Computed values

vdW-DF2 run on CdI2-type nickel dioxide finished: volume per atom = 10.6 Å³ per atom
RPBE run on PbSi in F-43m finished: average DOS within approximately ±0.2 eV of the Fermi level = 0.089 states/eV per atom
GW (G0W0@PBE) run on anatase-type SnO2 in I41/amd, +3% uniaxial strain along [001] finished: calculated lowest direct bandgap = 3.612 eV [measured: SnO2 (P42/mnm): band gap 3.6 eV (n-type)]
HSE06@PBE run on strontium hydride fluoride in F-43m, under biaxial strain of -1.5% in the (001) plane finished: calculated lowest direct bandgap = 5.919 eV
MACE-MPA-0 (machine-learned potential) run on Si3Ge in P-4m2 finished: elastic modulus C44 = 59.33 GPa, Poisson's ratio (Voigt–Reuss–Hill average) = 0.260, hardness (Vickers, empirical estimate) = 6.898 GPa, polycrystalline longitudinal sound velocity = 6.750 km/s, S-wave velocity of the polycrystalline material = 3.844 km/s, θ_D from the mean sound velocity = 460.6 K
GGA-PBE run on AuPdGa2 in Fm-3m finished: volumetric mass density = 11.31 g/cc, average nearest-neighbour interatomic distance = 2.764 Å, a-axis length = 6.382 Å, ⟨d_NN⟩ (Pd site, 8-fold coordination) = 2.764 Å
GGA-PBEsol run on SnS2, sheet finished: VBM depth below vacuum = 6.75 eV
GW (G0W0@PBEsol) run on Al3GaN4 in Pm-3m, under biaxial strain of +2.25% in the (001) plane finished: calculated band gap E_g = 2.99 eV [measured: Al0.75Ga0.25N (alloy, wurtzite, P63mc): band gap 5.25 eV (film, 300 K, deep-UV photoluminescence)]
PET-OMat-S (machine-learned potential) run on CsCdF2I in Pmmm, under biaxial strain of +0.5% in the (001) plane finished: volume per atom = 28.0 Å³ per atom
LDA run on Mn5FeSn2 in Amm2, +2.4% biaxial strain in the (010) plane, other dimensions held finished: average DOS within approximately ±0.2 eV of the Fermi level = 1.314 states/eV per atom, electron spin polarization in an energy window around E_F = -8.87 %, largest single-site spin moment (m_max) = 2.569 Bohr magnetons
GGA-PBEsol run on InAlN2 in P-6m2, at the lattice parameters of GaAlN2 finished: average nearest-neighbour interatomic distance = 1.908 Å, ⟨d_NN⟩ (In site, 3-fold coordination) = 1.908 Å
rigid-ion Morse (force field) run on wurtzite magnesia in P63mc, under biaxial strain of +0.75% in the (0001) plane finished: strain energy E_s = 0.306 meV per atom, direction-averaged in-plane stress σ_ip (positive for tension) = 0.458 GPa
r²SCAN run on LiMg2Hg in Fm-3m, on the lattice of LiMg2Tl finished: average nearest-neighbour interatomic distance = 2.982 Å, ⟨d_NN⟩ (Hg site, 8-fold coordination) = 2.982 Å
rigid-ion Morse (force field) run on titanium orthosilicate in Cmmm, under biaxial strain of -1.5% in the (010) plane finished: strain energy E_s = 9.037 meV per atom, direction-averaged in-plane stress σ_ip (positive for tension) = -10.58 GPa
GGA-PBEsol run on HfWN2 in P3m1 finished: volume per atom = 12.9 Å³ per atom
GGA-PBEsol run on CoPd3Ge2Si2 in Pm, 9 GPa finished: volume per atom = 13.7 Å³ per atom